Within r2SCAN+U, cubic Na3Mg2Mo3O8 in #199 is found to have a volume of 11 Å³/atom.
orthorhombic TiAg5Hg in #51 was studied in r2SCAN, where its volume equals 18 Å³/atom.
monoclinic AlSi3N5 in #6 (spin polarisation off) was studied in r2SCAN, where its volume equals 10 Å³/atom.
Within r2SCAN+rVV10, triclinic TaO2(NO3) in #2 is found to have a volume of 11 Å³/atom.
trigonal NiSi2Sb in #156 was studied in r2SCAN+rVV10, where its volume equals 19 Å³/atom.
Within r2SCAN, monoclinic Mg2ZrO4 in #13 is found to have a volume of 12 Å³/atom.
Within r2SCAN+U, Ni2VO4 in I41/amd is found to have a volume of 10 Å³/atom.
Within r2SCAN+U, orthorhombic Fe2Ti6O15 in #25 is found to have a volume of 11 Å³/atom.
Within r2SCAN+U, trigonal Li2MnRh2O5 in #156 is found to have a volume of 10 Å³/atom.
Within r2SCAN+U+rVV10, BiNi2TiO6 in R3 is found to have a volume of 11 Å³/atom.
Within r2SCAN, monoclinic Ca2MgO3 in #11 is found to have a volume of 12 Å³/atom.
triclinic ScMg3W6Si8 in #1 was studied in r2SCAN, where its volume equals 15 Å³/atom.
VMoC in Pna21 was studied in r2SCAN, where its volume equals 12 Å³/atom.
Within r2SCAN+rVV10, monoclinic Mg2Fe2Se5 in #13 is found to have a volume of 22 Å³/atom.
Sr3ZrO5 in P-4n2 was studied in r2SCAN, where its volume equals 16 Å³/atom.
Within r2SCAN+U, orthorhombic CaFeRuO4 in #62 is found to have a volume of 13 Å³/atom.
Within r2SCAN, rhombohedral AlSi6 in #166 is found to have a volume of 21 Å³/atom.
Within r2SCAN, hexagonal PaFe2 in #194 is found to have a volume of 16 Å³/atom.
Within r2SCAN+rVV10, triclinic LaGeP2 in #2 is found to have a volume of 22 Å³/atom.
hexagonal NiMnS2 in #187 was studied in r2SCAN+rVV10, where its volume equals 15 Å³/atom.
Within r2SCAN+U, tetragonal LiFeSi2O6 in #122 is found to have a volume of 13 Å³/atom. In the lab, LiFeSi2O6 (C2/c) shows a volume of 10.42 Å³/atom (298 K, diffraction).
rhombohedral AlNb2N3 in #166 was studied in r2SCAN, where its volume equals 10 Å³/atom.
ZnSi2O5 in P21/c was studied in r2SCAN, where its volume equals 13 Å³/atom.
Within r2SCAN, tetragonal NiTh4N4 in #139 is found to have a volume of 17 Å³/atom.